Calculated properties

1. Cs4GaPCl12 (space group R-3m): DFT (PBEsol) harmonic mean of the directional hole effective masses 2.660 m0
2. SnZnS2 (space group Cm): r2SCAN+rVV10 harmonic mean of the directional hole effective masses 0.342 m0
3. cubic perovskite silver tantalate, -3% biaxial strain in the (001) plane, other dimensions held: DFT (PBEsol) (remark: doubtful) harmonic mean of the directional hole effective masses 0.823 m0
4. CaMg3H8 (space group Immm), at 6 GPa: GLLB-SC harmonic mean of the directional hole effective masses 0.988 m0
5. CdI2-type hafnium diselenide, +1.2% shear strain between [11-20] and [0001]: r2SCAN+rVV10 harmonic mean of the directional hole effective masses 0.394 m0
6. Hf2N2S (space group P63/mmc), -1.5% biaxial strain in the (0001) plane: r2SCAN+rVV10 harmonic mean of the directional hole effective masses 0.432 m0
7. B3Al3N4P2 (space group Cm): DFT (PBEsol) harmonic mean of the directional hole effective masses 0.968 m0
8. ilmenite-type nickel titanate: DFT (PBE) (remark: doubtful) harmonic mean of the directional hole effective masses 1.643 m0
9. KScSn2O6 (space group Amm2): TPSS harmonic mean of the directional hole effective masses 1.546 m0
10. ordered Ga0.5Al0.5N (space group P3m1), -2% biaxial strain in the (0001) plane: DFT (PBE) harmonic mean of the directional hole effective masses 0.664 m0, total energy per atom referenced to zero strain 12.51 meV/atom, average in-plane stress (tensile positive) -9.151 GPa
11. InAg7O4 (space group P2/m): PBE+D3(BJ) (remark: doubtful: the gap is so narrow that the bands may be inverted) harmonic mean of the directional hole effective masses 0.698 m0
12. ordered Hf0.5Ti0.5O2 (space group I41md), +2.25% biaxial strain in the (001) plane, other dimensions held: DFT (PBE) harmonic mean of the directional hole effective masses 3.756 m0
13. Y2Al3BN6 (space group P3m1), on the lattice of Sc2Al3BN6: DFT (PBE) harmonic mean of the directional hole effective masses 0.791 m0
14. Na2Zn2O3 (space group P43212), +2% biaxial strain in the (100) plane: GLLB-SC harmonic mean of the directional hole effective masses 1.266 m0
15. wurtzite zinc sulfide (space group P63mc), -3.6% uniaxial strain along [11-20]: PBEsol+D3(BJ) harmonic mean of the directional hole effective masses 0.453 m0, total energy per atom referenced to zero strain 7.134 meV/atom, σ (uniaxial, tension positive) -3.395 GPa; vs observed: unstrained ZnS (P63mc): hole mass = 1.4 m_e (along c, top)
16. ordered W0.75Mo0.25Se2 (space group Pmm2), +4.5% biaxial strain in the (010) plane: GFN1-xTB (tight binding) harmonic mean of the directional hole effective masses 0.584 m0, total energy per atom referenced to zero strain 42.35 meV/atom, average in-plane stress (tensile positive) 7.341 GPa